DFT results

Within PBEsol, monoclinic In3NAsSb in Cm, no. 8 is found to have an atomic volume of 25.4 A^3/atom. Within HSE06, stannite Cu2ZnGeTe4 is found to have a calculated energy band gap of 0.38 eV. Within r2SCAN, rhombohedral Y6MoO12 in R-3, no. 148 (+4.5% shear strain between [11-20] and [1-100]) is found to have an average nearest-neighbor distance of 2.092 Å, a min. O–1NN distance of 1.918 Å and a maximum first-shell bond length around oxygen of 2.290 Å. cubic SnS2 in Fd-3m, no. 227 was studied in rVV10, where its calculated minimum vertical band gap equals 1.019 eV. Experiment gives SnS2 (CdI2 type, P-3m1) a smallest direct gap of 2.88 eV (single crystal, forbidden direct transitions, optical absorption). Within r2SCAN, orthorhombic Cd2MgSe2Te in Immm, no. 71 is found to have a lowest Γ-point phonon frequency excluding acoustic modes (imaginary reported as negative) of 34.67 cm⁻¹. tetragonal Pb4CdS5 in I4, no. 79 was studied in MACE-MPA-0 (machine-learned potential), where its elastic modulus C44 equals 12.66 GPa, its Hill-averaged Poisson ratio equals 0.317, its aggregate compressional wave velocity VP equals 2.967 km s⁻¹, its transverse elastic wave velocity in the polycrystal equals 1.536 km s⁻¹ and its Debye temperature from elastic constants equals 172.3 K. Within PET-OMat-S (machine-learned potential), tetragonal CuGeP2 in I-42d, no. 122 (+2% biaxial strain in the (001) plane, other dimensions held) (remark: without LO-TO splitting) is found to have a top zone-centre optical mode of 325 cm⁻¹. monoclinic InSbF6 in C2/m, no. 12 was studied in r2SCAN, where its static relative permittivity equals 9.6. rhombohedral LiLaTe2 in R-3m, no. 166 was studied in DD-RSH-CAM, where its calculated minimum vertical band gap equals 2.773 eV. Within PBEsol, tetragonal SiS2 is found to have an atomic volume of 21.7 A^3/atom. Measurements on it find a volume of 21.34 Å³/atom (diffraction). LaCoNiAs2 in I-4m2 (-3% uniaxial strain along [001], other dimensions held) was studied in PBEsol, where its lowest Γ-point phonon frequency excluding acoustic modes (imaginary reported as negative) equals 22.35 cm⁻¹. Within optB88-vdW, rhombohedral Hf2ZnN in R-3m, no. 166 is found to have an average DOS within approximately ±0.2 eV of the Fermi level of 0.411 states/eV per atom and an average Fermi velocity of 4.494 10⁵ m/s. Within PBEsol, Al3PAsSb in C2221 is found to have a directionally averaged hole effective mass (harmonic mean) of 0.288 m₀, a Voigt–Reuss–Hill shear modulus of 37.00 GPa, a VRH Young's modulus of 94.19 GPa, a Hill-averaged Poisson ratio of 0.273 and a Vickers hardness (empirical model) of 5.587 GPa. Cs3KAu4 in Pm-3m was studied in PBEsol, where its directionally averaged hole effective mass (harmonic mean) equals 0.423 m₀, its Voigt–Reuss–Hill shear modulus equals 4.31 GPa, its VRH Young's modulus equals 11.39 GPa, its elastic modulus C11 equals 26.74 GPa and its elastic modulus C12 equals 2.54 GPa. rhombohedral Au3VS3Se in R3m, no. 160 was studied in DSH, where its calculated energy band gap equals 1.73 eV. AgZr6Sn in P-6m2 was studied in PET-OMAD-S (machine-learned potential), where its lowest Γ-point phonon frequency excluding acoustic modes (imaginary reported as negative) equals 69.46 cm⁻¹. Within HSE06, tetragonal Ga2BiSb in P-4m2, no. 115 is found to have a calculated energy band gap of 0.00 eV. Within rVV10, trigonal TiMnTe4 in P-3m1, no. 164 (at 1 GPa) is found to have an average DOS within approximately ±0.2 eV of the Fermi level of 0.613 states/eV per atom, a spin polarization ratio near the Fermi energy of -18.32 % and a max. atomic spin moment ms of 2.952 μ_B. Within r2SCAN, tetragonal Y3Pd2Ga in P4/mmm, no. 123 is found to have a formation enthalpy of -0.84 eV per atom. Within HSE06, triclinic SnC2N2S2 in P-1, no. 2 is found to have a calculated energy band gap of 3.17 eV. In the lab, SnC2N2S2 (P-1) shows an optical gap of 3.37 eV (powder, diffuse reflectance). Within PBEsol, Cu4ZnAl in C2/m is found to have an atomic volume of 12.1 A^3/atom. MgGeBi2 in I-42d was studied in PET-OMat-S (machine-learned potential), where its lowest Γ-point phonon frequency excluding acoustic modes (imaginary reported as negative) equals 13.83 cm⁻¹. tetragonal SnSiP2 in I-42d, no. 122 was studied in PBEsol (remark: without LO-TO splitting), where its top zone-centre optical mode equals 483 cm⁻¹. Zn2LaInSi in I4mm (on the lattice of Mg2LaInSi) was studied in SCAN, where its average DOS within approximately ±0.2 eV of the Fermi level equals 0.565 states/eV per atom.